Computed values

formula  space group  case  theory  volume per atom [Å³ per atom]  experimental value
L12 TaRh3  -  uniaxially strained by +2.4% along [001]  PET-OMAD-S (machine-learned potential)  14  unstrained TaRh3 (Pm-3m): volume 14.38 Å³/atom (diffraction)
HfZrTa2V4Ge4  I4mm  -  r²SCAN  16  -
Fe2Pd5Pt  I4/mmm  -  EAM (force field)  14  -
Ti-Ru compound Ti2Ru  P4/mmm, tetragonal  -  OFR2  15  -
Ag1 K1 Mg1 S1 Se1  P-1, triclinic  -  r²SCAN  27  -
Ir-In compound IrIn2  Fm-3m, cubic  -  revTPSS  21  -
silver aluminum gallium oxide Ag3AlGa2O6  C2/m, monoclinic  uniaxially strained by +1% along [001]  CHGNet 0.3.0 (machine-learned potential)  12  -
Y-Cu-Ag compound YCu4Ag  F-43m, cubic  -  r2SCAN+D3(BJ)  14  -
Pt-Pd compound PtPd  P6_3/mmc, hexagonal  -  revTPSS  15  -
Pb3CdTe4  Pmmm  -2% biaxial strain in the (001) plane  GFN1-xTB (tight binding)  29  -
zinc telluride ZnTe  P-3m1, trigonal  -  MACE-MPA-0+D3(BJ) (machine-learned potential)  29  ZnTe (F-43m): volume 28.22 Å³/atom (diffraction)
Hf-Pt-Cu compound Hf4PtCu  P4/mmm, tetragonal  -  vdW-DF-cx  19  -
TiV2Si2C5  P3m1  -  AM05  11  -
lanthanum bromide LaBr2  R3m, rhombohedral  -1.2% biaxial strain parallel to (0001)  r2SCAN+D3(BJ)  33  unstrained LaBr2 (P63/mmc): volume 33.71 Å³/atom (diffraction)
S7 Se1 Sn3 Zr1  P3m1, trigonal  -  rVV10  24  -
CdTiSeO6  P312  -  PET-OMAD-S+D3(BJ) (machine-learned potential)  11  -